Simulation summary

compound	symmetry	system	theory	volume [Å³ per atom]	observed
Sr₂₄HfSn₃O₃₂	Pm-3m	-	r2SCANh	17.2	-
K4SiSe4	P42/nmc	-	r2SCAN+rVV10	31.3	-
Ru₄Ir₃	P6₃/m	-	r²SCAN	13.8	-
TaTe4	P4/mcc	-	r2SCAN+rVV10	29.4	TaTe4 (P4cc): volume = 28.89 Å³/atom (diffraction)
LaWN₃	C2/c	-	r²SCAN	16.6	-
zincblende BP	-	-	r²SCAN	11.7	volume = 11.77 Å³/atom (diffraction)
Nb₇P₄	C2/m	-	r²SCAN	15.8	volume = 15.65 Å³/atom (diffraction)
YPd2O4	I41/a	-	r²SCAN	11.8	-
orthorhombic Mo₂NiB₂	-	-	r²SCAN	10.2	volume = 10.23 Å³/atom (diffraction)
Ti4CrGe3	P-31m	-	r²SCAN	15.3	-
Ni₇MoO₁₆	P-1	-	r²SCAN	10.6	-
CaHo₂Te₂Se₂	P2/m	-	r2SCAN+rVV10	30.9	-
Mg3Bi4Sb2	P-1	-	r2SCAN+rVV10	29.4	-
Cu₅Au₇	P4/mmm	-	r²SCAN	15.1	-
Ba2InBi3	Pnma	-	r²SCAN	38.0	-
2H-YCuO₂	-	-	HSE06	15.3	-
In₄SiSb₂Te	I-42m	-	r2SCAN+rVV10	33.1	-
B20 CoGe	P213	-	r²SCAN	12.1	-
Mg₂Ga₂Ti₂O₉	P-3c1	spin-unpolarized	r2SCAN+U	10.1	-
HfTa11Si24	C2	-	r²SCAN	14.5	-
YZrSn	P4/nmm	-	r²SCAN	26.3	-
ThNbC₂	R-3m	-	r²SCAN	14.6	-
Bi₃InS₆	P2₁/m	-	r2SCAN+rVV10	24.5	-
1T-ZrS2	P-3m1	-	optB86b-vdW	22.5	-